Calculations on Ba4SSe3 (space group R-3m) with SevenNet-l3i5 (machine-learned potential) yield a V/N of 36.5 A^3/atom. With EAM (force field), we obtain for AgCu5 (space group P4/mmm, No. 123) (+0.75% [110] uniaxial strain) a V/N of 12.8 A^3/atom. Calculations on LaCu3Al2 (space group P6/mmm) with GAM yield a min. optical phonon freq. at Γ (imag. as negative) of 60.81 cm-1. Calculations on SrO2 (space group C2/c, No. 15) (under 2.5 GPa pressure) with GLLB-SC yield a theoretical direct gap Eg,dir of 6.086 eV. Calculations on CsRbH4P2 (space group Pm, No. 6) with r²SCAN yield an avg. NN distance at the P site (2 neighbors) of 1.427 angstrom. Calculations on RhPdCuAl (space group F-43m, No. 216) (under 12 GPa pressure) with PET-MAD-S 1.6 (machine-learned potential) yield a min. optical phonon freq. at Γ (imag. as negative) of 202.5 cm-1. Calculations on ScAl2N3 (space group I-4m2, No. 119) with mTASK yield a theoretical energy gap of 3.75 eV. With optB88-vdW, we obtain for TiMoS4 (space group R3m, No. 160) an E_f of -1.24 eV atom⁻¹. With r²SCAN, we obtain for Mg2LaAg (space group F-43m) a V/N of 24.5 A^3/atom. With r²SCAN+SOC, we obtain for Li2In2S3Se (space group C2, No. 5) a theoretical energy gap of 2.47 eV. With HSE, we obtain for Hf2TiN (space group Cmmm, No. 65) a V/N of 16.4 A^3/atom. With PET-OMAD-S (machine-learned potential), we obtain for ordered Cd0.2Zn0.8O (space group R3m, No. 160) a V/N of 12.6 A^3/atom. With optPBE-vdW, we obtain for MgLaAl2 (space group P4/mmm) (remark: without LO-TO splitting) a highest phonon wavenumber at q = 0 (without LO–TO splitting) of 220 cm-1. With GGA-PBEsol, we obtain for LiAlS2 (space group I-42d, No. 122) a compression modulus of 48 GPa. With GGA-PBEsol, we obtain for Ga3PAsSb (space group Cm, No. 8) (remark: without LO-TO splitting) a highest phonon wavenumber at q = 0 (without LO–TO splitting) of 348 cm-1. Calculations on CuNiIn3 (space group P3m1) with r²SCAN yield a theoretical energy gap of 0.00 eV. With PET-OMat-S (machine-learned potential), we obtain for KCs2BP2 (space group I4/mmm, No. 139) an E_f of -0.24 eV atom⁻¹. With HSE, we obtain for β-MoGe2 (space group I4/mmm, No. 139) a V/N of 14.8 A^3/atom. When MoGe2 (Pnma) is measured, the volume is 15.65 Å³/atom (diffraction). Calculations on CaSrGe (space group F-43m) with r²SCAN yield a V/N of 34.1 A^3/atom. Measurements on CaSrGe (Pnma) find a volume of 30.77 Å³/atom (diffraction). Calculations on Al7NP6 (space group I-4m2, No. 119) with PET-OMAD-S (machine-learned potential) (remark: without LO-TO splitting) yield a highest phonon wavenumber at q = 0 (without LO–TO splitting) of 526 cm-1. With rSCAN, we obtain for ScRu2P2 (space group I4/mmm, No. 139) a density of electronic states g(E) within roughly 0.2 eV on either side of the Fermi level of 0.367 states/eV per atom. Calculations on CsH2I (space group Pmmn, No. 59) with optB88-vdW yield a theoretical energy gap of 4.31 eV. Calculations on TaTiMo2P4 (space group Pmm2) with GGA-PBEsol yield a bulk resistivity at room temperature of 22.9 micro-ohm cm. Calculations on NiGe2 (space group Pnnm) with HSE yield a shear sound speed (polycrystalline) of 2.888 km s⁻¹ and a Debye temperature ΘD from the average sound velocity of 386.9 K.